Calculated properties

| Compound | Symmetry | System | measured | Functional | Remark | Result |
|---|---|---|---|---|---|---|
| Sc6AsP2Se3 | C2/m | - | - | PBEsol | - | ΔE_f -1.65 eV atom⁻¹ |
| Cd4ZnS4Se | R3m | +2.4% biaxial strain in the (0001) plane | - | rev-vdW-DF2 | - | strain energy 8.232 meV atom⁻¹; mean in-plane stress σ_∥ (positive = tensile) 2.153 GPa |
| Co2Si3W | P-4m2, #115 | - | - | PBEsol+DMFT | - | largest persistent d-electron local moment in the paramagnet 0.000 Bohr magnetons; max. instantaneous d moment 1.351 Bohr magnetons |
| Ba3SrTa2O9 | P-3m1 | +2% biaxial strain in the (0001) plane | unstrained Ba3SrTa2O9 (P63/mmc): volume = 16.34 Å³/atom (diffraction) | PBEsol | - | volume 15.5 Å³/atom |
| Ca3SSe2 | P-3m1, #164 | pressurized to 1 GPa | - | PBEsol | - | lowest zone-center optical phonon frequency (negative if imaginary) 102.3 cm^-1; orientation-averaged phonon thermal conductivity at 300 K 9.258 W/(m K); lattice thermal conductivity κ_⊥ (normal to c) at 300 K 9.592 W/(m K); c-axis component of the lattice thermal conductivity tensor at 300 K 8.591 W/(m K); orientation-averaged phonon thermal conductivity at 300 K for isotopically pure material 9.763 W/(m K) |
| Ca5O6Sr | C2/m, #12 | biaxial ε_∥ = -1%, (001) plane | - | N12 | - | strain energy 2.454 meV atom⁻¹; mean in-plane stress σ_∥ (positive = tensile) -2.447 GPa |
| NaMgSb | P4/nmm | - | - | PBEsol | - | ΔE_f -0.50 eV atom⁻¹ |
| C3Ru2Ti2 | C2/m, #12 | - | - | MACE-MPA-0 (machine-learned potential) | - | Voigt–Reuss–Hill shear modulus 123.7 GPa; Young's modulus E in the Hill approximation 301.3 GPa; Voigt-Reuss-Hill Poisson ratio ν_VRH 0.217; longitudinal sound speed in the polycrystalline material 6.846 km s⁻¹; transverse elastic wave velocity in the polycrystal 4.113 km s⁻¹; Debye temperature Θ_D from the average sound velocity 612.2 K |
| InLiPtZr | F-43m, #216 | biaxial ε_∥ = -1%, (001) plane | - | WC | - | computed minimum direct band gap 1.536 eV |
| BiLa2O2PPd2 | P4mm, #99 | - | - | HSE06 | - | volume 19.6 Å³/atom |
| double perovskite Ba2NbO6Sc | - | - | - | LDA | doubtful: it includes the strain energy of another functional's geometry | ΔE_f -3.52 eV atom⁻¹ |
| BiCdK2SbSr | I2_12_12_1, #24 | at the lattice parameters of K2CaCdBiSb | - | HSE06 | - | computed minimum direct band gap 0.964 eV |